Computed values

Zn$_3$HgTe$_4$ (space group Pm) / DFT-r2SCAN / theoretical largest gap near E$_F$ 0.997 eV / theoretical highest occupied to lowest unoccupied eigenvalue gap 0.997 eV
GaScN$_2$ (space group Cm) / DFT-HSE06 / theoretical band gap 3.0 eV
GaV$_2$C (11$\bar{2}$0) surface (space group P6$_3$/mmc), slab thickness = 5.8 Å / PET-OMat-S (machine-learned potential) / specific surface energy 2.6 J/m²
InScFr$_2$Cl$_6$ (110) surface (space group Fm$\bar{3}$m), slab thickness = 11.6 Å / DFT-PBEsol / electron affinity χ 3.4 eV
SnC (space group C2/m) / DFT-r2SCAN / volume per atom 17 Å³/atom
Cu$_3$Co$_7$ (space group P3m1), Cu-site Li (Li$_{Cu}$) (site 1 of 3), x_Li = 16.7% / vdW-DF-cx / DOS near E$_F$ (about ±0.4 eV) 0.876 states/eV per atom / DOS spin polarization near E$_F$ -46.99 % / total magnetic moment per cell 21.51 μ_B / maximum atom-resolved spin moment 1.557 μ_B
AlInSc$_2$C (space group P4/mmm), In-site Zn (Zn$_{In}$), x_Zn = 25% / DFT-r2SCAN / DOS near E$_F$ (about ±0.4 eV) 0.301 states/eV per atom
CrK$_2$OF$_5$ (space group Cmcm) / DFT-HSE06 / formation enthalpy -2.6 eV per atom
Si$_2$C (space group P2/m), neutral C self-interstitial (C$_{i}$), supercell of 24 atoms / DFT-HSE06 / DOS near E$_F$ (about ±0.4 eV) 0.112 states/eV per atom
CrMn$_4$Se$_8$ (space group R$\bar{3}$m), neutral Se self-interstitial (Se$_{i}$), supercell of 26 atoms / DFT-PBEsol / DOS near E$_F$ (about ±0.4 eV) 0.644 states/eV per atom / DOS spin polarization near E$_F$ -19.91 % / total magnetic moment per cell 32.3 μ_B / maximum atom-resolved spin moment 3.836 μ_B
Al$_3$Au$_2$RhHf$_3$ (10$\bar{1}$0) surface (space group P$\bar{6}$2m), slab thickness = 11.5 Å / DFT-r2SCAN / ⟨d$_{NN}$⟩ 2.591 Å / geometric slab thickness excluding atomic radii 10.05 Å / shortest interatomic distance 2.503 Å
Al$_2$EuGe$_2$ (space group P$\bar{3}$m1) / HSE12 / magnetization M 1.4 μB per atom [experimental value: saturation moment per atom 1.4 μB (trigonal CaAl2Si2-type, single crystal, 2 K, isothermal magnetization)]
PdTa$_2$ (space group Fmmm), neutral Ta-on-Pd antisite defect (Ta$_{Pd}$), 27-atom simulation cell, Ta-rich chemical potentials / DFT-HSE06 (remark: doubtful: it includes the strain energy of another functional's geometry) / E$_{form}$ 1.0 eV
Ga2Al6As5Sb3 (space group Cm), neutral As vacancy (site 3 of 5), 32-atom cell / DFT-HSE06 (remark: doubtful) / total magnetic moment per cell 0.000 μ_B / maximum atom-resolved spin moment 0.000 μ_B
KTaO3 (space group Pm-3m), Al substituting for Ta, 1 in 8 / WC (remark: doubtful: it includes the strain energy of another functional's geometry) / ΔE$_{sub}$ 5.3 eV
Y4Ga2N, (001) film, about 15 Å thick (on the ordered crystal's own axes), with In for the outermost Y / DFT-r2SCAN (remark: doubtful) / DOS near E$_F$ (about ±0.2 eV) 0.349 states/eV per atom
Ga$_3$In$_3$As$_5$Sb (space group Pmm2), Sb-site Bi (Bi$_{Sb}$), on 1 of 4 sublattice sites / PET-OMat-S (machine-learned potential) / ΔE$_{sub}$ 0.5 eV
NiRh$_5$Ir$_4$ (110) surface (space group P4/mmm), slab thickness = 7.6 Å / MACE-MPA-0 (machine-learned potential) / specific surface energy 2.5 J/m²
WNbTa$_2$Si$_8$ (space group P2/m), Ta-site vanadium (site 2 of 2), on 1 of 8 sublattice sites / PET-OMat-S (machine-learned potential) / ΔE$_{sub}$ 0.1 eV
Al$_3$CoRhRu (space group P4mm), Al-site Ge (Ge$_{Al}$) (next to 4 Rh and 4 Ru), on 1 of 12 sublattice sites / DFT-r2SCAN / DOS near E$_F$ (about ±0.4 eV) 0.317 states/eV per atom
BiAuO$_2$ (010) surface (space group P2$_1$/m), slab thickness = 10.9 Å / DFT-PBEsol / electron affinity χ 3.7 eV
Ti3MoCo2Si3 (space group Amm2), Mn substituting for Ti (site 2 of 2), 1 in 12 / DFT-r2SCAN / DOS near E$_F$ (about ±0.4 eV) 0.554 states/eV per atom / DOS spin polarization near E$_F$ 5.67 % / maximum atom-resolved spin moment 3.371 μ_B
Zn3SiGe2P6 (space group C2) / DFT-HSE06 / theoretical density 3.897 g/cm³ / ⟨d$_{NN}$⟩ 2.318 Å / a-axis length 12.26 Å / b-axis length 5.348 Å / unit-cell edge length c 7.683 Å / β (conventional cell) 110.0 degrees
WNb$_4$C$_2$N$_3$ (space group P3m1) / DFT-HSE06 / elastic stiffness c33 800.0 GPa / elastic stiffness c44 176.0 GPa / isotropic Poisson ratio (VRH) 0.240
InAuLaSr (space group F$\bar{4}$3m), La-site Lu (Lu$_{La}$), on 1 of 8 sublattice sites / DFT-PBEsol / ΔE$_{sub}$ 0.2 eV
Ni$_3$Ta$_2$ (100) surface (space group P4/nmm), slab thickness = 9.4 Å / DFT-r2SCAN / workfunction 4.2 eV
Bi$_2$Sb$_4$Se$_3$Te$_6$ (space group Cm), 2D sheet, thickness 1 layer / PBEsol+D3(BJ) / electron band mass 0.10 m0
ZrCuP$_2$ (100) surface (space group P4/nmm), slab thickness = 7.1 Å / PET-OMAD-S (machine-learned potential) / specific surface energy 1.6 J/m²
InSc$_2$N (space group P6$_3$/mmc) / DFT (LDA) / DOS near E$_F$ (about ±0.2 eV) 0.569 states/eV per atom
Sr$_2$P$_2$O$_7$ (110) surface (space group C2/m), slab thickness = 5.7 Å / vdW-DF-C09 / E$_{vac}$ − E$_{VBM}$ 5.0 eV
VHfO$_4$ (001) surface (space group P2$_1$/c), slab thickness = 9.7 Å / DFT-r2SCAN / maximum atom-resolved spin moment 0.827 μ_B
ReTl$_2$Cl$_6$ (space group Fm$\bar{3}$m), Tl-site Pb (Pb$_{Tl}$), on 1 of 8 sublattice sites / BLYP (remark: not the ground state; doubtful: the cell's symmetry or starting geometry may have kept it from a lower structure) / theoretical largest gap near E$_F$ 0.529 eV / theoretical highest occupied to lowest unoccupied eigenvalue gap 0.000 eV